Calculated properties

compound & space group & case & lab value & functional & remark & surface energy [J/m2] \\
\hline
CrFe₄ (100) surface & C2/m & 17.2 Å film & - & GGA-PBEsol & - & 3.00 \\
copper (001) surface & - & 3.6 Å film & Cu (Fm-3m): mean surface energy = 1.7 J/m² (approximate, solid-vapour) & PBE+D3(BJ) & - & 2.26 \\
HfGe2 & Cmcm & (010) surface, 14.7 Å film & - & GGA-PBE & doubtful: it includes the strain energy of another functional's geometry & 1.17 \\
molybdenum (110) surface & - & 6.7 Å film & Mo (Im-3m): mean surface energy = 3 J/m² & r²SCAN+D3(BJ)-ATM+SOC & - & 3.43 \\